Calculated properties

Within PBEsol, VTaO4 in Cmmm is found to have a calculated E_gap of 0.0 eV.
Within PBEsol, the (100) surface of Ga₂AlP₃ in Imm2 (7.7 Å slab) is found to have a calculated smallest direct gap of 1.418 eV.
A neutral Te vacancy defect (VTe) (site 3 of 3) in Hf₂SeTe₃ in P3m1 (supercell of 24 atoms) was studied in PBE+D3(BJ), where its electronic density of states near the Fermi level (within about 0.4 eV) equals 0.336 states/eV per atom.
Within HSE06@PBE, the (110) surface of zinc-blende cadmium telluride (4.7 Å slab) is found to have an electron affinity (EA) of 3.2 eV. When CdTe (F-43m) is measured, the electron affinity is 4.28 eV.
Al₄Hf₂C₅ in R3̄m was studied in PBEsol, where its lattice constant a equals 3.309 Å and its unit cell dimension c equals 40.67 Å.
Within PBE, Cs₂Tl₂Cl₃F₃ in R3m is found to have an average volume per atom of 29 Å3/atom.
Within SevenNet-l3i5 (machine-learned potential), NaAgF₂ in Pm is found to have an E_f of -1.9 eV/atom.
Within PBEsol+D3(BJ), the (112̄0) surface of Al₄P₂AsSb in R3m (6.1 Å slab) (remark: doubtful: the gap is so narrow that the bands may be crossed or inverted) is found to have a calculated E_gap of 0.0 eV.
Within LDA, GeSb2Se4 in R3m is found to have a C33 of 61.72 GPa, a C44 of 40.76 GPa and a VRH Poisson's ratio of 0.232.
Within SevenNet-0 (machine-learned potential), W2MoSi6 in C222 is found to have an average volume per atom of 14 Å3/atom.
zinc-blende aluminum arsenide in F4̄3m was studied in PET-OMAD-S (machine-learned potential), where its average volume per atom equals 23 Å3/atom. Experiment gives it a volume of 22.67 Å³/atom (diffraction).
Within RPBE, GaAl5As3P3 in Pmm2 is found to have an electron band mass of 0.31 mₑ.
Within PET-OMat-S (machine-learned potential), Fe2GaN3 in Imm2 is found to have a Hill shear modulus of 62.81 GPa, a VRH-averaged elastic modulus E of 168.8 GPa, a VRH Poisson's ratio of 0.344, a polycrystalline P-wave velocity of 6.651 km/s, a transverse acoustic velocity vT in polycrystalline form of 3.245 km/s and an elastic-constant Debye temperature TD of 497.7 K.
Within r²SCAN+rVV10, GeSi₅N₈ in Pm is found to have a calculated largest energy gap near the Fermi level of 4.676 eV and a calculated energy of the lowest unoccupied state relative to the highest occupied state of 4.676 eV.
The (110) surface of Co₂CrSi in Fm3̄m (6.0 Å slab) was studied in PBE, where its net magnetic moment μ equals 0.5 μB/atom.
The (112̄0) surface of titanium in P6/mmm (6.8 Å slab) was studied in PBE (remark: doubtful: it includes the strain energy of another functional's geometry), where its E_surf equals 2.1 J m-2. Experimentally, Ti (phase not stated) has a mean surface energy of 1.69 J/m² (solid-vapor, at the melting point).